First-principles data

ordered Sr0.8Ca0.2Te [I4/mmm], (110) slab, slab thickness = 9.8 Å; r²SCAN; E_vac − E_VBM: 4.71 eV
DyMn2Ge2 [I4/mmm]; PBEsol+SOC; density of states within about 0.2 eV of the Fermi energy: 1.855 states/eV per atom; maximum local spin moment: 4.523 μ_B; largest magnitude of the atomic orbital moment μ_L: 2.801 μ_B; vs lab value: ordered moment 10.2 μB (for Dy, neutron diffraction)
Ca1 Ga2 Ni2, (100)-oriented film, ≈8 Å thick, Ca → Eu substitution at the outermost Ca sites; r²SCAN; WF: 3.79 eV
Ga4AlN2AsP2 [Pm]; SevenNet-l3i5 (machine-learned potential); bulk modulus B_0: 88 GPa